Relaxed structures from a DFT study of interstitial Fe in HfSiO4 (I41/amd)

They can include metastable forms and reference structures, such as a clean host or a free molecule. Learned potentials proposed many of the starting structures, and made any amorphous part.

A periodic cell (FeHf42O168Si42, charge +3, atomic moments summing to 4.8 μB), relaxed in r2SCAN with forces of up to 0.13 eV/Å left:
253
Lattice="-13.1625 0 5.9708 -6.5812 -13.1625 0 3.2906 3.2906 14.927" pbc="T T T"
O -4.507 -8.238 0.342
Si -3.289 -4.92 0.742
O -6.703 -10.259 1.119
O -6.793 -12.713 1.188
O -9.855 -12.736 1.821
O -3.286 -6.133 1.824
O -3.295 -3.704 1.824
Si -6.733 -11.395 2.236
Si -6.584 -4.917 2.249
Hf -3.354 -1.645 2.256
O -5.366 -8.238 2.644
O -1.21 -1.688 2.619
O -7.798 -8.223 2.661
O -5.39 -1.635 2.664
O -11.946 -11.528 3.314
O -7.799 -4.925 3.331
O -5.364 -4.93 3.326
O -7.804 -11.438 3.401
Hf -9.903 -11.506 3.739
Si -6.576 -8.232 3.734
Hf -9.872 -4.939 3.738
Hf -3.291 -4.923 3.738
Si -6.609 -1.648 3.737
O -9.883 -9.448 4.144
O -9.877 -7.011 4.148
O -3.298 -7 4.14
O -3.289 -2.849 4.137
O -3.272 -0.423 4.139
O -9.923 -2.844 4.187
O -13.154 -9.463 4.805
O -6.535 -9.478 4.788
O -13.164 -7.039 4.804
O -6.58 -7.024 4.821
O -6.581 -2.859 4.822
O -6.601 -0.431 4.819
O -0.021 -0.384 4.783
Hf -13.137 -11.52 5.212
Si -9.873 -8.231 5.224
Hf -13.164 -5.003 5.194
Hf -6.577 -4.944 5.228
Si -9.853 -1.612 5.229
Si -3.263 -1.639 5.223
Hf -6.636 -11.509 5.316
O -11.094 -11.531 5.639
O -15.234 -11.441 5.554
O -11.099 -4.95 5.646
O -8.658 -4.944 5.643
O -4.503 -4.932 5.638
O -2.071 -4.925 5.631
O -8.674 -11.521 5.665
O -17.743 -11.665 5.952
O -15.238 -8.229 6.294
O -11.088 -8.236 6.305
O -8.649 -8.246 6.296
O -4.516 -8.21 6.311
O -8.662 -1.69 6.338
O -4.482 -1.638 6.295
O -2.043 -1.648 6.293
O -11.109 -1.488 6.333
Hf -13.377 -1.814 6.633
Si -9.89 -11.531 6.737
Si -16.305 -11.396 6.718
Hf -13.162 -8.249 6.718
Hf -6.58 -8.213 6.729
Si -9.874 -4.982 6.711
Si -3.284 -4.934 6.718
Hf -6.518 -1.657 6.703
O -13.175 -10.321 7.13
O -6.591 -10.307 7.138
O -13.165 -6.176 7.119
O -6.584 -6.149 7.133
O -13.148 -3.751 7.133
O -6.572 -3.717 7.134
O -6.602 0.416 7.136
O 0 0.434 7.137
Fe -11.519 0.115 7.464
O -16.334 -10.261 7.836
O -9.888 -10.313 7.804
O -9.867 -6.179 7.803
O -3.289 -6.15 7.799
O -9.886 -3.751 7.793
O -3.282 -3.716 7.795
O -9.663 0.449 7.767
O -3.295 0.414 7.804
Si -13.144 -11.53 8.216
Hf -9.872 -8.256 8.209
Hf -16.448 -8.174 8.212
Hf -3.292 -8.221 8.21
Si -13.159 -4.981 8.215
Si -6.577 -4.935 8.216
Hf -3.248 -1.652 8.219
Si -0.005 1.644 8.231
Hf -9.657 -1.814 8.295
O -14.381 -8.221 8.624
O -11.948 -8.239 8.62
O -7.797 -8.23 8.621
O -5.364 -8.221 8.629
O -7.709 -1.68 8.645
O -5.312 -1.644 8.618
O -1.19 -1.649 8.617
O -11.925 -1.489 8.594
O -18.457 -11.665 8.974
O -14.356 -11.522 9.314
O -11.935 -11.527 9.292
O -11.934 -4.951 9.278
O -14.376 -4.941 9.284
O -7.803 -4.925 9.286
O -5.362 -4.941 9.294
O -1.222 1.641 9.299
O 1.211 1.649 9.3
Si -13.163 -8.23 9.702
Si -6.583 -8.228 9.704
Hf -9.866 -5.002 9.727
Hf -3.284 -4.935 9.7
Si -13.181 -1.612 9.698
Si -6.486 -1.649 9.731
Si 0.022 -1.644 9.702
Hf -3.288 1.632 9.712
Hf -16.364 -11.463 9.764
O -9.874 -9.459 10.115
O -16.472 -9.431 10.13
O -9.875 -7.035 10.116
O -3.26 -7.009 10.129
O -9.833 -2.873 10.123
O -3.276 -2.865 10.118
O -9.83 -0.442 10.078
O -3.272 -0.436 10.123
O -13.11 -2.844 10.74
O -13.169 -9.446 10.783
O -6.586 -9.441 10.787
O -13.16 -7.009 10.777
O -6.59 -7.011 10.785
O -6.538 -2.866 10.794
O -6.547 -0.425 10.787
O 0.014 -0.431 10.782
Si -9.884 -8.251 11.197
Si -16.464 -8.205 11.205
Si -3.265 -8.228 11.2
Hf -13.16 -4.94 11.19
Hf -6.571 -4.937 11.202
Si -3.277 -1.651 11.202
Si -9.852 -1.632 11.201
Hf -6.557 1.648 11.217
Hf -0.01 1.643 11.194
O -17.68 -11.524 11.548
O -15.253 -11.507 11.612
O -8.654 -4.952 11.604
O -11.08 -4.94 11.596
O -4.501 -4.932 11.609
O -2.065 -4.923 11.601
O -4.508 1.641 11.607
O -2.08 1.644 11.613
O 2.062 1.654 11.613
O -15.244 -8.217 12.272
O -11.099 -8.233 12.27
O -8.669 -8.231 12.276
O -4.5 -8.219 12.271
O -2.065 -1.653 12.282
O -11.084 -1.63 12.251
O -8.64 -1.636 12.274
O -4.496 -1.647 12.282
Si -16.488 -11.514 12.685
Hf -13.171 -8.225 12.68
Hf -6.617 -8.223 12.67
Si -9.869 -4.936 12.687
Si -3.28 -4.915 12.678
Hf -13.141 -1.656 12.693
Hf 0 -1.652 12.683
Hf -6.568 -1.646 12.704
Si -3.297 1.646 12.69
O -13.172 -10.3 13.1
O -6.615 -10.296 13.101
O -6.577 -6.155 13.102
O -13.162 -6.148 13.088
O -13.154 -3.718 13.081
O -6.585 -3.72 13.101
O -6.59 0.433 13.101
O -0.04 0.424 13.094
O -16.492 -10.297 13.759
O -9.893 -10.3 13.765
O -9.876 -6.151 13.764
O -3.274 -6.143 13.751
O -9.868 -3.712 13.756
O -3.283 -3.712 13.773
O -9.901 0.431 13.756
O -3.303 0.432 13.771
Hf -3.386 -8.173 14.119
Hf -9.886 -8.225 14.172
Si -13.158 -4.933 14.169
Si -6.583 -4.934 14.18
Hf -9.858 -1.644 14.182
Hf -3.287 -1.629 14.183
Si -6.604 1.647 14.181
Si -0.095 1.642 14.157
O -14.384 -8.227 14.58
O -11.95 -8.224 14.583
O -7.815 -8.229 14.59
O -5.394 -8.227 14.57
O -11.932 -1.648 14.582
O -7.792 -1.639 14.601
O -5.362 -1.639 14.601
O -1.213 -1.644 14.594
O 1.129 1.614 15.242
O -14.372 -4.93 15.253
O -11.946 -4.931 15.253
O -7.796 -4.938 15.261
O -5.364 -4.923 15.258
O -7.817 1.645 15.265
O -5.394 1.645 15.269
O -1.27 1.653 15.268
Si -13.168 -8.227 15.648
Si -6.606 -8.227 15.668
Hf -9.872 -4.936 15.663
Hf -3.3 -4.879 15.669
Si -6.578 -1.64 15.682
Hf -9.886 1.647 15.672
Hf -3.333 1.649 15.669
O -16.431 -9.444 16.097
O -9.874 -9.448 16.078
O -9.862 -7.01 16.075
O -9.867 -2.863 16.08
O -3.29 -2.843 16.095
O -9.868 -0.423 16.088
O -3.294 -0.415 16.094
O -13.169 -9.438 16.743
O -13.163 -7.017 16.742
O -6.574 -7.017 16.752
O -13.152 -2.861 16.751
O -6.577 -2.856 16.764
O -6.584 -0.426 16.772
Si -9.859 -8.228 17.142
Hf -13.164 -4.921 17.148
Hf -6.585 -4.929 17.161
Si -9.869 -1.648 17.159
Hf -6.601 1.635 17.161
O -11.098 -4.961 17.578
O -8.657 -4.945 17.572
O -4.538 1.643 17.592
O -8.658 1.661 17.601
O -11.076 -8.23 18.215
O -11.083 -1.664 18.245
O -15.233 -8.236 18.305
O -8.659 -1.653 18.251
Hf -13.113 -8.218 18.564
Si -9.874 -4.962 18.646
Si -9.887 1.658 18.654
O -13.212 -6.19 19.094
O -13.161 -3.734 19.064
O -6.561 2.906 19.099
O -9.906 0.416 19.731
O -9.912 2.847 19.777
Si -13.17 -4.944 20.147
O -11.937 -1.633 20.566

A periodic cell (FeHf16O64Si16, charge +4, atomic moments summing to 3.9 μB), relaxed in r2SCAN:
97
Lattice="6.5812 -6.5812 5.9708 6.5812 6.5812 5.9708 -6.5812 -6.5812 5.9708" pbc="T T T"
O 1.218 -1.633 2.648
O -1.238 -1.69 2.652
Si -0.003 -1.644 3.725
Hf 3.301 1.57 3.863
O 3.272 -2.88 4.135
O 3.306 -0.458 4.188
O -0.029 -2.855 4.816
O -0.001 -0.417 4.791
Hf 0.03 -4.944 5.229
Si 3.263 -1.686 5.231
O -2.062 -5.096 5.585
O 2.069 -4.927 5.615
O 4.482 -4.879 5.619
O -4.533 -5.07 5.7
O 2.094 1.655 5.665
O 4.518 1.664 5.67
O 2.071 -1.665 6.318
O 4.485 -1.717 6.31
Si -3.159 -5.107 6.723
Si 3.262 -4.909 6.702
Hf 0.033 -1.649 6.703
Hf 6.606 4.908 6.73
Hf 6.403 -1.462 6.808
Si 3.302 1.667 6.752
O -0.008 -6.178 7.142
O 6.538 -6.132 7.096
O -0.034 -3.738 7.114
O 6.772 -3.684 7.101
O 6.563 0.491 7.138
O 6.617 2.884 7.115
O -3.47 -3.612 7.38
O 3.305 -6.14 7.741
O 3.274 -3.714 7.798
O 3.325 0.415 7.796
O -3.216 -6.146 7.899
O 3.294 2.861 7.869
Hf 3.308 -8.169 8.074
Hf -3.273 -8.272 8.232
Si -0.01 -4.95 8.206
Si 6.633 -4.945 8.209
Hf 3.247 -1.674 8.233
Si 6.589 1.71 8.218
O 1.282 -8.214 8.626
O -1.216 -1.694 8.623
O 1.214 -1.674 8.613
O 5.357 -1.614 8.642
O 7.797 -1.61 8.578
O -1.184 -8.317 8.675
O 5.392 -4.873 9.242
O 1.211 -4.961 9.284
O 7.858 -4.953 9.269
O -1.247 -4.9 9.277
O 5.368 1.683 9.279
O 7.797 1.661 9.289
Hf 3.343 1.545 9.628
Si 0.067 -8.227 9.693
Hf 3.305 -4.903 9.67
Si 0.007 -1.721 9.684
Si 6.611 -1.641 9.708
Hf 9.83 1.664 9.675
O 3.375 -7.016 10.004
O 9.874 -2.876 10.02
O 3.294 -2.865 10.122
O 3.259 -0.448 10.117
O 9.906 -0.43 10.105
O 3.153 -9.548 10.464
O 0.243 -9.495 10.806
O -0.042 -7.048 10.81
O 0.035 -2.895 10.787
O 6.604 -2.865 10.771
O -0.016 -0.501 10.764
O 6.612 -0.427 10.78
Hf -0.175 -11.714 11.1
Si 9.886 -1.686 11.147
Si 3.443 -8.081 11.157
Hf 0.023 -4.918 11.17
Hf 6.584 -4.934 11.196
Si 3.302 -1.661 11.213
O 2.085 -4.975 11.582
O 4.514 -4.948 11.583
Fe 1.819 -9.87 11.943
O 2.061 -8.097 12.189
O 8.678 -1.675 12.234
O 11.102 -1.681 12.229
O 4.525 -8.081 12.315
O 2.089 -1.612 12.293
O 4.518 -1.638 12.293
Si 3.299 -4.925 12.66
Hf 6.592 -1.66 12.675
O 6.603 -6.167 13.094
O 6.604 -3.728 13.099
O 3.26 -6.138 13.757
O 3.291 -3.724 13.753
Hf 3.346 -8.122 14.238
Si 6.608 -4.951 14.163
O 5.358 -4.97 15.235
O 7.797 -4.984 15.287

A periodic cell (FeHf16O64Si16, atomic moments summing to 2.1 μB), relaxed in r2SCAN with forces of up to 0.16 eV/Å left:
97
Lattice="6.5812 -6.5812 5.9708 6.5812 6.5812 5.9708 -6.5812 -6.5812 5.9708" pbc="T T T"
O -1.205 -1.639 2.635
O 1.214 -1.533 2.664
Si -0.016 -1.607 3.74
Hf 3.268 1.682 3.736
O 3.256 -2.838 4.127
O 3.337 -0.398 4.162
O 0.011 -2.85 4.785
O -0.029 -0.407 4.826
Hf -0.007 -4.93 5.237
Si 3.288 -1.633 5.223
O -4.512 -4.909 5.643
O -2.078 -4.907 5.64
O 2.073 -4.913 5.629
O 4.514 -4.908 5.643
O 2.057 1.66 5.638
O 4.501 1.672 5.634
O 4.509 -1.662 6.297
O 2.068 -1.619 6.295
Si -3.293 -4.881 6.715
Si 3.285 -4.916 6.71
Hf 6.586 -1.658 6.708
Hf -0.003 -1.624 6.72
Si 3.278 1.656 6.71
Hf 6.558 4.993 6.7
O 0.003 -6.136 7.114
O 6.568 -6.13 7.126
O -0.021 -3.699 7.116
O 6.582 -3.708 7.135
O 6.529 0.4 7.103
O 6.529 2.848 7.161
O -3.295 -6.084 7.801
O 3.297 -6.142 7.779
O -3.297 -3.67 7.793
O 3.28 -3.703 7.793
O 3.29 0.434 7.785
O 3.295 2.87 7.793
Fe 8.411 3.119 7.958
Hf 3.304 -8.216 8.208
Hf -3.162 -8.116 8.229
Si -0.015 -4.919 8.188
Si 6.578 -4.919 8.217
Hf 3.292 -1.639 8.211
Si 6.513 1.561 8.211
O -1.138 -8.167 8.616
O 1.263 -8.225 8.623
O -1.209 -1.637 8.637
O 1.219 -1.645 8.617
O 5.363 -1.632 8.628
O 7.797 -1.634 8.615
O -1.224 -4.924 9.279
O 1.202 -4.92 9.251
O 5.362 -4.922 9.292
O 7.791 -4.925 9.293
O 5.327 1.614 9.297
O 7.744 1.592 9.31
Si 0.056 -8.22 9.701
Hf 3.285 -4.938 9.708
Si 0.014 -1.648 9.706
Si 6.585 -1.637 9.7
Hf 9.932 1.635 9.673
Hf 3.272 1.657 9.708
O 3.305 -9.44 10.119
O 3.328 -7.02 10.085
O 3.304 -2.846 10.118
O 9.871 -2.847 10.116
O 3.254 -0.413 10.121
O 9.879 -0.421 10.118
O 0.019 -9.44 10.773
O 0.02 -7.011 10.775
O 0.013 -2.86 10.793
O 6.58 -2.848 10.786
O 0.039 -0.435 10.796
O 6.605 -0.418 10.774
Hf -0.007 -4.954 11.146
Hf 0.006 -11.508 11.196
Si 3.305 -8.213 11.189
Hf 6.525 -4.917 11.213
Si 3.31 -1.63 11.196
Si 9.873 -1.634 11.191
O 2.068 -5.03 11.49
O 4.453 -4.918 11.601
O 2.079 -8.199 12.258
O 4.516 -8.219 12.272
O 2.102 -1.693 12.303
O 8.664 -1.634 12.271
O 11.094 -1.634 12.263
O 4.542 -1.541 12.25
Si 3.202 -4.882 12.713
Hf 6.602 -1.634 12.682
O 6.577 -6.138 13.103
O 6.579 -3.705 13.114
O 3.342 -6.143 13.776
O 3.755 -3.649 13.781
Hf 3.297 -8.187 14.172
Si 6.589 -4.929 14.185
O 5.421 -4.996 15.313
O 7.816 -4.92 15.25

A periodic cell (FeHf16O64Si16, charge +4, net moment 4 μB), relaxed in HSE06 with forces of up to 0.11 eV/Å left:
97
Lattice="6.5812 -6.5812 5.9708 6.5812 6.5812 5.9708 -6.5812 -6.5812 5.9708" pbc="T T T"
O -1.216 -1.703 2.622
O 1.235 -1.433 2.607
Si -0.008 -1.59 3.718
Hf 3.38 1.683 3.743
O 3.314 -2.857 4.175
O 3.338 -0.419 4.171
O 0.021 -2.827 4.762
O -0.002 -0.38 4.794
Hf 0.006 -4.942 5.205
Si 3.295 -1.621 5.252
O -2.082 -5.08 5.571
O 2.063 -4.913 5.645
O 4.474 -4.943 5.64
O 2.068 1.691 5.565
O 4.496 1.734 5.632
O -4.615 -5.086 5.956
Si -3.239 -4.2 6.217
O 2.073 -1.651 6.305
O 4.499 -1.647 6.321
Hf 6.449 4.801 6.643
Si 3.264 -4.903 6.72
Hf 0.01 -1.639 6.728
Hf 6.555 -1.602 6.743
Si 3.258 1.701 6.68
O 0.022 -6.164 7.13
O -0.05 -3.728 7.095
O 6.43 -3.701 7.101
O 6.544 0.447 7.116
O 6.661 2.852 7.122
O 6.506 -6.154 7.159
Fe -4.807 -6.308 7.414
O -3.193 -3.628 7.694
O 3.273 0.448 7.726
O -3.194 -6.251 7.844
O 3.315 -6.122 7.787
O 3.293 -3.727 7.832
O 3.267 2.876 7.835
Hf 3.278 -8.147 8.089
Si -0.003 -4.936 8.179
Si 6.434 -4.831 8.209
Hf 3.274 -1.673 8.192
Si 6.603 1.637 8.198
Hf -3.115 -8.379 8.328
O -1.129 -8.252 8.643
O 1.286 -8.27 8.636
O 5.337 -1.655 8.649
O 7.766 -1.672 8.63
O -1.218 -1.632 8.635
O 1.208 -1.64 8.624
O 7.914 -5.087 8.891
O 5.37 1.676 9.237
O -1.209 -4.947 9.272
O 1.205 -4.933 9.27
O 7.787 1.626 9.296
O 5.374 -4.901 9.373
Hf 3.354 1.503 9.548
Si 0.089 -8.228 9.719
Hf 3.246 -4.929 9.731
Si 6.561 -1.666 9.71
Si -0.004 -1.626 9.695
Hf 9.838 1.63 9.722
O 3.302 -7.176 10.032
O 9.833 -2.855 10.073
O 3.294 -0.456 10.077
O 9.847 -0.421 10.121
O 3.208 -2.873 10.191
O 3.184 -9.751 10.817
O 0.078 -9.429 10.8
O 0.012 -7.008 10.769
O 0.002 -2.858 10.772
O 6.601 -2.899 10.771
O 6.555 -0.454 10.787
O -0.034 -0.43 10.799
Hf -0.107 -11.471 11.136
Si 9.819 -1.653 11.148
Hf 0.003 -4.966 11.171
Si 3.297 -1.621 11.208
Si 3.269 -8.151 11.294
Hf 6.521 -4.937 11.322
O 2.067 -5.006 11.595
O 4.467 -4.966 11.639
O 11.037 -1.663 12.223
O 2.06 -8.053 12.345
O 4.517 -8.095 12.3
O 4.481 -1.703 12.304
O 8.643 -1.632 12.25
O 2.045 -1.387 12.294
Si 3.251 -4.955 12.699
Hf 6.585 -1.637 12.67
O 6.609 -6.132 13.14
O 6.594 -3.721 13.132
O 3.287 -6.108 13.819
O 3.205 -3.722 13.752
Hf 3.286 -8.146 14.21
Si 6.609 -4.924 14.22
O 5.364 -4.886 15.263
O 7.81 -4.936 15.326

A periodic cell (FeHf16O64Si16, charge +1, net moment 3 μB), relaxed in HSE06 with forces of up to 0.13 eV/Å left:
97
Lattice="6.5812 -6.5812 5.9708 6.5812 6.5812 5.9708 -6.5812 -6.5812 5.9708" pbc="T T T"
Fe 1.637 0.044 1.488
O 1.206 -1.668 2.648
O -1.231 -1.703 2.651
Si -0.021 -1.661 3.729
Hf 3.327 1.658 3.742
O 3.277 -0.445 4.115
O 3.301 -2.871 4.153
O 0.01 -2.867 4.805
O -0.023 -0.43 4.785
Hf 0.013 -4.944 5.205
Si 3.28 -1.641 5.219
O 2.066 -4.951 5.638
O -2.06 -4.861 5.57
O 4.472 -4.927 5.612
O 2.068 1.63 5.601
O 4.491 1.636 5.634
O -4.518 -5.008 5.765
O 2.066 -1.646 6.292
O 4.494 -1.632 6.292
Si -3.183 -4.873 6.705
Si 3.277 -4.942 6.716
Hf -0.01 -1.654 6.715
Hf 6.573 -1.638 6.711
Si 3.267 1.634 6.702
Hf 6.481 4.839 6.681
O -0.021 -6.154 7.124
O 6.292 -6.122 7.149
O -0.011 -3.728 7.131
O 6.516 -3.704 7.112
O 6.581 0.414 7.122
O 6.573 2.82 7.113
O 3.295 -6.154 7.793
O -3.019 -6.122 7.769
O -3.243 -3.704 7.806
O 3.284 -3.728 7.787
O 3.265 0.426 7.785
O 3.26 2.845 7.781
Hf -3.208 -8.324 8.238
Hf 3.273 -8.234 8.211
Si -0.004 -4.942 8.202
Si 6.456 -4.873 8.213
Hf 3.282 -1.654 8.203
Si 6.576 1.618 8.2
O -1.182 -8.26 8.626
O 1.223 -8.223 8.62
O 5.354 -1.658 8.626
O 7.782 -1.656 8.618
O -1.221 -1.632 8.627
O 1.207 -1.646 8.626
O 7.791 -5.007 9.153
O 1.207 -4.95 9.279
O -1.199 -4.926 9.305
O 5.333 -4.86 9.347
O 5.357 1.629 9.256
O 7.786 1.634 9.279
Si 0.025 -8.238 9.703
Hf 3.26 -4.945 9.714
Si 6.572 -1.658 9.697
Si -0.006 -1.642 9.7
Hf 3.294 1.636 9.671
Hf 9.857 1.624 9.702
O 3.25 -9.46 10.121
O 3.293 -7.026 10.114
O 3.263 -2.867 10.113
O 9.839 -2.868 10.114
O 3.296 -0.43 10.133
O 9.854 -0.442 10.118
O 0.015 -9.449 10.774
O 0 -7.023 10.77
O -0.028 -2.871 10.765
O 6.604 -2.879 10.768
O -0.004 -0.445 10.804
O 6.561 -0.446 10.775
Hf -0.054 -11.504 11.175
Si 3.282 -8.239 11.191
Hf -0.002 -4.959 11.186
Hf 6.56 -4.947 11.219
Si 3.294 -1.661 11.188
Si 9.829 -1.656 11.186
O 4.497 -4.953 11.632
O 2.069 -4.948 11.61
O 2.072 -8.237 12.271
O 4.5 -8.239 12.263
O 2.067 -1.668 12.27
O 4.504 -1.703 12.267
O 11.035 -1.678 12.263
O 8.632 -1.641 12.269
Si 3.278 -4.964 12.689
Hf 6.581 -1.653 12.68
O 6.589 -6.155 13.104
O 6.594 -3.736 13.108
O 3.273 -6.168 13.767
O 3.281 -3.76 13.776
Hf 3.281 -8.219 14.176
Si 6.588 -4.947 14.187
O 7.786 -4.951 15.288
O 5.364 -4.946 15.255

A periodic cell (FeHf16O64Si16, net moment 2 μB), relaxed in HSE06:
97
Lattice="6.5812 -6.5812 5.9708 6.5812 6.5812 5.9708 -6.5812 -6.5812 5.9708" pbc="T T T"
O -1.228 -1.677 2.67
O 1.207 -1.692 2.679
Si -0.019 -1.657 3.743
Hf 3.321 1.653 3.748
O 3.3 -2.863 4.175
O 3.294 -0.43 4.158
O -0.004 -2.86 4.825
O -0.016 -0.432 4.805
Hf 0.002 -4.936 5.226
Si 3.288 -1.64 5.236
O -2.073 -4.869 5.606
O 4.479 -4.912 5.623
O 2.077 1.641 5.637
O 4.497 1.643 5.647
O -4.495 -4.957 5.665
O 2.068 -4.942 5.65
O 2.074 -1.64 6.307
O 4.501 -1.634 6.311
Si -3.238 -4.892 6.721
Si 3.284 -4.933 6.72
Hf -0.005 -1.646 6.722
Hf 6.581 -1.634 6.722
Si 3.282 1.644 6.721
Hf 6.53 4.894 6.693
O -0.008 -6.142 7.142
O -0.005 -3.721 7.145
O 6.568 -3.698 7.132
O 6.584 0.424 7.139
O 6.577 2.829 7.123
O 6.296 -6.11 7.155
Fe -4.922 -6.541 7.444
O -2.988 -6.111 7.797
O 3.294 -6.141 7.8
O -3.285 -3.7 7.808
O 3.288 -3.72 7.791
O 3.282 0.434 7.799
O 3.277 2.855 7.795
Hf -3.242 -8.271 8.246
Hf 3.289 -8.224 8.209
Si 0.002 -4.932 8.219
Si 6.522 -4.884 8.222
Hf 3.29 -1.647 8.214
Si 6.579 1.635 8.211
O -1.173 -8.239 8.634
O 1.232 -8.218 8.636
O -1.216 -1.636 8.627
O 1.209 -1.642 8.632
O 5.365 -1.645 8.637
O 7.787 -1.638 8.632
O 7.785 -4.967 9.262
O -1.19 -4.906 9.32
O 1.219 -4.938 9.289
O 5.357 -4.864 9.335
O 5.366 1.64 9.279
O 7.787 1.644 9.293
Si 0.025 -8.226 9.712
Hf 3.283 -4.937 9.712
Si -0.006 -1.64 9.703
Si 6.578 -1.644 9.711
Hf 3.291 1.646 9.698
Hf 9.863 1.644 9.71
O 3.271 -9.44 10.125
O 3.299 -7.013 10.125
O 3.294 -2.861 10.11
O 9.854 -2.857 10.125
O 3.296 -0.435 10.134
O 9.858 -0.433 10.123
O 0.013 -9.438 10.786
O 0.008 -7.013 10.785
O -0.018 -2.862 10.765
O 6.601 -2.86 10.783
O -0.012 -0.429 10.78
O 6.568 -0.432 10.786
Hf -0.032 -11.508 11.192
Si 3.289 -8.226 11.198
Hf 0.004 -4.935 11.202
Hf 6.575 -4.934 11.212
Si 3.306 -1.661 11.195
Si 9.842 -1.644 11.198
O 2.081 -4.936 11.616
O 4.501 -4.943 11.632
O 2.078 -8.221 12.276
O 4.5 -8.228 12.275
O 2.078 -1.714 12.255
O 4.514 -1.676 12.269
O 11.041 -1.652 12.276
O 8.636 -1.637 12.274
Si 3.287 -4.948 12.698
Hf 6.58 -1.641 12.699
O 6.583 -6.147 13.111
O 6.589 -3.727 13.112
O 3.281 -6.159 13.77
O 3.293 -3.755 13.789
Hf 3.284 -8.218 14.188
Si 6.584 -4.937 14.189
O 5.369 -4.936 15.264
O 7.789 -4.938 15.271

A periodic cell (FeHf16O64Si16, charge -1, net moment 1 μB), relaxed in HSE06 with forces of up to 0.16 eV/Å left:
97
Lattice="6.5812 -6.5812 5.9708 6.5812 6.5812 5.9708 -6.5812 -6.5812 5.9708" pbc="T T T"
O 1.221 -1.69 2.649
O -1.217 -1.648 2.656
Si 0 -1.616 3.722
Hf 3.258 1.667 3.756
O 3.294 -2.85 4.153
O 3.268 -0.424 4.154
O -0.006 -2.829 4.806
O 0.049 -0.405 4.798
Hf -0.026 -4.905 5.234
Si 3.291 -1.635 5.228
O -4.496 -4.857 5.553
O -2.107 -4.91 5.647
O 4.453 -4.889 5.59
O 4.508 1.638 5.638
O 2.053 -4.92 5.651
O 2.089 1.607 5.708
O 2.087 -1.648 6.307
O 4.507 -1.634 6.297
Si -3.343 -4.9 6.728
Si 3.284 -4.925 6.706
Hf 6.584 -1.688 6.732
Hf 0.002 -1.621 6.699
Si 3.319 1.636 6.738
Hf 6.505 4.912 6.655
O 6.268 -6.171 7.001
O -0.007 -6.126 7.14
O -0.005 -3.705 7.133
O 6.582 -3.724 7.13
O 6.588 0.414 7.146
O 6.554 2.831 7.114
Fe -5.012 -6.456 7.361
O -3.102 -6.148 7.809
O 3.295 -6.143 7.775
O -3.264 -3.696 7.805
O 3.323 -3.721 7.791
O 3.334 0.427 7.816
O 3.31 2.861 7.8
Hf -3.26 -8.261 8.238
Hf 3.293 -8.22 8.207
Si 6.847 -4.959 8.239
Si 0.014 -4.914 8.22
Hf 3.298 -1.645 8.21
Si 6.578 1.637 8.206
O -1.192 -8.224 8.642
O 1.226 -8.218 8.633
O 1.22 -1.666 8.608
O -1.214 -1.641 8.596
O 5.365 -1.627 8.629
O 7.79 -1.638 8.659
O 5.483 -4.986 9.275
O -1.19 -4.915 9.304
O 1.249 -4.928 9.272
O 5.372 1.659 9.294
O 7.793 1.671 9.278
O 7.794 -4.44 9.547
Si 0.019 -8.226 9.713
Hf 3.389 -4.937 9.671
Si -0.002 -1.659 9.667
Si 6.562 -1.616 9.721
Hf 3.287 1.66 9.704
Hf 9.86 1.653 9.695
O 3.296 -9.415 10.105
O 3.293 -7 10.112
O 3.316 -2.858 10.112
O 9.919 -2.835 10.121
O 3.279 -0.432 10.13
O 9.851 -0.417 10.119
O -0.019 -2.868 10.746
O -0.003 -0.44 10.715
O -0.003 -9.439 10.779
O 0.018 -7.016 10.784
O 6.575 -0.378 10.772
O 6.448 -2.76 10.86
Hf -0.044 -11.524 11.208
Si 3.291 -8.212 11.19
Hf 0.016 -4.946 11.186
Hf 6.593 -4.865 11.195
Si 3.296 -1.651 11.193
Si 9.837 -1.634 11.189
O 2.085 -4.928 11.605
O 4.504 -4.931 11.596
O 2.084 -8.228 12.273
O 4.507 -8.206 12.254
O 2.065 -1.684 12.258
O 11.026 -1.656 12.274
O 4.479 -1.626 12.296
O 8.622 -1.643 12.257
Si 3.294 -4.942 12.675
Hf 6.558 -1.617 12.702
O 6.566 -6.146 13.11
O 6.571 -3.705 13.121
O 3.29 -6.152 13.753
O 3.315 -3.738 13.762
Hf 3.289 -8.222 14.183
Si 6.578 -4.933 14.18
O 7.8 -4.94 15.23
O 5.362 -4.93 15.254
